Computed values

At the WC level, HfTaNi4Si4 (space group Cmmm) shows a volume per atom of 13.0 A^3/atom.
At the DFT-r2SCAN level, MgScRuCu (space group F-43m) shows a volume per atom of 15.7 A^3/atom.
At the DFT (LDA) level, PbZn3Se3Te (space group P3m1) (remark: without LO-TO splitting) shows a highest phonon wavenumber at q = 0 (without LO–TO splitting) of 225 cm⁻¹.
According to DFT-r2SCAN, orthorhombic GaAl2N3 (space group Imm2) (uniaxial [001] strain of +1.5%, laterally clamped) has a calculated smallest direct gap of 3.681 eV. In experiments on GaAl2N3 (alloy, P63mc), the band gap is 4.87 eV (film, optical transmittance and reflectance).
According to DFT-r2SCAN, rhombohedral MgCd4S2Se3 (space group R3m) has an E_form of -0.93 eV atom⁻¹.
According to DFT-r2SCAN, CuAl2-type iron digermanide (biaxial ε∥ = +0.8%, (110) plane) has a volume per atom of 14.6 A^3/atom.
At the DFT-HSE06 level, orthorhombic Cd4SSeTe2 (space group Amm2) shows an E_form of -0.64 eV atom⁻¹.
At the mBEEF level, orthorhombic copper germanium telluride (space group Imm2) (remark: doubtful: it includes the strain energy of another functional's geometry) shows an E_form of -0.15 eV atom⁻¹. Experimentally, Cu2GeTe3 (phase not stated) has a formation enthalpy of -92 kJ/mol (298 K, EMF).
At the HSE12s level, trigonal Fe7Al2 (space group P-3m1) (biaxial ε∥ = +2.4%, (0001) plane) shows an average DOS within approximately ±0.2 eV of the Fermi level of 0.429 states/eV per atom, a spin polarization around the Fermi energy of -46.72 %, a maximum atom-resolved spin moment of 3.379 μB, an elastic strain energy of 4.030 meV per atom and an avg. in-plane stress (+ = tension) of 3.671 GPa.
According to DFT-r2SCAN, tetragonal LaIrAs (space group I41md) (biaxial ε∥ = +1%, (100) plane) has a lowest q = 0 optical phonon frequency ν_opt (minus sign if imaginary) of 58.89 cm⁻¹.
According to DFT-HSE06, CaCu4In (space group F-43m) has a volume per atom of 16.1 A^3/atom.
At the PET-OMAD-S (machine-learned potential) level, orthorhombic TiW2C2 (space group Immm) shows a GH of 121.3 GPa, a Hill Young's modulus EH of 308.1 GPa, a polycrystalline Poisson's ratio ν (Hill average) of 0.270, a longitudinal sound velocity vl (polycrystalline) of 5.553 km s⁻¹, a S-wave velocity of the polycrystalline material of 3.115 km s⁻¹ and a ΘD (elastic) of 454.9 K.
According to DFT (LDA), SrCd2Bi2 (space group C2/m) (on the lattice of SrZn2Bi2) has an average DOS within approximately ±0.2 eV of the Fermi level of 0.027 states/eV per atom.
According to DFT-r2SCAN, cubic thorium oxide (space group Fm-3m) (remark: without LO-TO splitting) has a highest phonon wavenumber at q = 0 (without LO–TO splitting) of 452 cm⁻¹. In the lab, it shows a highest zone-centre phonon of 465.7 cm⁻¹ (Raman).
According to DFT-PBEsol, rhombohedral WTi2TaC4 (space group R3m) (at the lattice parameters of WTi2VC4) has an average DOS within approximately ±0.2 eV of the Fermi level of 0.314 states/eV per atom.
At the DFT-HSE06 level, Ag4SnSb (space group P4/mmm) (+1.5% biaxial strain in the (110) plane) shows an average DOS within approximately ±0.2 eV of the Fermi level of 0.347 states/eV per atom.
At the DFT-PBEsol level, monoclinic Sr4Sn2SiGe3 (space group Cm) shows an E_form of -0.58 eV atom⁻¹.
At the GFN1-xTB (tight binding) level, rhombohedral GeSi13 (space group R3m) shows a harmonic mean of the directional hole effective masses of 0.293 m₀.
According to DFT-PBEsol, trigonal B2Al4Sb5As (space group P3m1) has a K0 of 64 GPa.
At the DFT-r2SCAN level, cubic diplatinum silicide (space group Fm-3m) shows a lowest q = 0 optical phonon frequency ν_opt (minus sign if imaginary) of 162.2 cm⁻¹.
At the DFT-PBEsol level, BaSr3Hf4O12 (space group P4/mmm) shows a lowest q = 0 optical phonon frequency ν_opt (minus sign if imaginary) of -49.89 cm⁻¹, a direction-averaged optical dielectric constant of 4.546, a mean long-wavelength refractive index of 2.132 and an optical birefringence (extraordinary minus ordinary) of 0.000.
At the LAK level, tetragonal Mn2CoZn (space group P4mm) (under 2.5 GPa) shows an average DOS within approximately ±0.2 eV of the Fermi level of 0.674 states/eV per atom, an average Fermi velocity of 2.904 10⁵ m/s, a spin polarization around the Fermi energy of -50.19 % and a maximum atom-resolved spin moment of 3.865 μB.
At the DFT (LDA) level, L12 MnNi3 (space group Pm-3m) (-1% [110] uniaxial strain) shows an average DOS within approximately ±0.2 eV of the Fermi level of 1.057 states/eV per atom, an average Fermi velocity of 2.566 10⁵ m/s, a spin polarization around the Fermi energy of 1.79 % and a maximum atom-resolved spin moment of 3.376 μB. When unstrained MnNi3 (Pm-3m) is measured, the ordered moment is 3.2 μB (for Mn, ordered alloy).
According to DFT-PBEsol, monoclinic LaAlSe2 (space group P21/m) has a K0 of 63 GPa.
At the DFT-PBEsol level, orthorhombic carborundum (space group I212121) (under 5 GPa) shows a volume per atom of 10.6 A^3/atom. In the lab, SiC (R3m) at ambient pressure shows a volume of 10.35 Å³/atom (diffraction).
According to DFT-r2SCAN, cubic AuLi (space group P213) has an electron-phonon coupling parameter of 0.390 and an electronic MFP λe (T = 300 K) of 9.112 nm.
At the DFT-r2SCAN level, NaYSeTe (space group I212121) (-0.8% biaxial strain in the (001) plane) shows a volume per atom of 34.1 A^3/atom.
At the DFT-r2SCAN level, tetragonal perovskite barium titanium oxide ((110) in-plane biaxial strain of -2.4%, no out-of-plane cell relaxation) shows a mean nearest-neighbour (NN) spacing of 2.077 Å.
At the DFT-r2SCAN level, Sr4SnTe5 (space group I4/mmm) (+1.5% uniaxial strain along [001]) shows an elastic strain energy of 2.026 meV per atom and a stress along the uniaxial loading direction (positive for tension) of 1.142 GPa.
At the DFT-PBEsol level, tetragonal B2CSe (space group I-42d) (at the lattice parameters of B2CS) (remark: without LO-TO splitting) shows a highest phonon wavenumber at q = 0 (without LO–TO splitting) of 1128 cm⁻¹.
According to DFT-PBEsol, rhombohedral Hf2AlN (space group R-3m) has a (ρλ)_avg over directions of 16.17 10⁻¹⁶ Ω m², a ρ0λ within the basal plane of 16.50 10⁻¹⁶ Ω m², a ρλ along the c-axis of 15.56 10⁻¹⁶ Ω m², a polycrystalline Poisson's ratio ν (Hill average) of 0.250, a longitudinal sound velocity vl (polycrystalline) of 5.158 km s⁻¹ and a S-wave velocity of the polycrystalline material of 2.978 km s⁻¹.
At the DFT-r2SCAN level, IrCu7 (space group Fm-3m) shows a ρ of 11.11 g/cm3, a mean nearest-neighbour (NN) spacing of 2.563 Å, a lattice constant a of 7.249 Å and an Ir-site bond length averaged over the 12 nearest neighbours of 2.563 Å.